Calculated properties

According to r2SCAN with spin–orbit coupling, VTa2O6 (space group P-31m) has a magnetic anisotropy constant of 0.097 MJ/m³ and a magnetic anisotropy energy of 0.064 meV per magnetic atom.

When SbTeI (C2/m) is measured, the volume is 34.63 Å³/atom (diffraction). At the revTPSS level, SbTeI (space group C2/m) shows a volume of 35.8 Å³ per atom.

At the r2SCAN with spin–orbit coupling level, Cr2NiIr (space group P4/mmm) shows a magnetic anisotropy constant of -7.77 MJ/m³ and a magnetic anisotropy energy of -1.2 meV per magnetic atom.

According to r2SCAN+rVV10 with HSE06 band edges, Hf5Ge3 (10-10) [P6_3/mcm]/Pb2ZrTiO6 (100) [I4mm] [perovskite (110)] (remark: this method failed a lab check: a barrier's change between two metals on one substrate) has an electron barrier of 0.28 eV.

According to GW (G0W0@HSE06), Ag2HgGeTeSe3 (space group Cm) has a theoretical band gap of 0.59 eV.

At the r2SCAN with spin–orbit coupling level, V2YGdO8 (space group I-4m2) shows an orbital moments (spins along c, Gd) of 0.014 μB and an orbital moments (spins along a, Gd) of 0.014 μB.

At the r2SCAN meta-GGA level, 193Ir Mössbauer spectroscopy of IrMnHf2 (space group P4/mmm) shows a quadrupole splitting (Ir) of -3.04 mm/s, a field gradient Vzz (Ir) of -19.7 ×10²¹ V/m² and a field gradient's asymmetry (Ir) of 0.00.

According to r2SCAN+rVV10, ZnAl2TeSe3 (space group P1) has a rms displacement along one axis at 0 K (Zn) of 0.049 Å, a rms displacement along one axis at 0 K (Al) of 0.053 Å, a rms displacement along one axis at 0 K (Te) of 0.039 Å and a rms displacement along one axis at 0 K (Se) of 0.044 Å.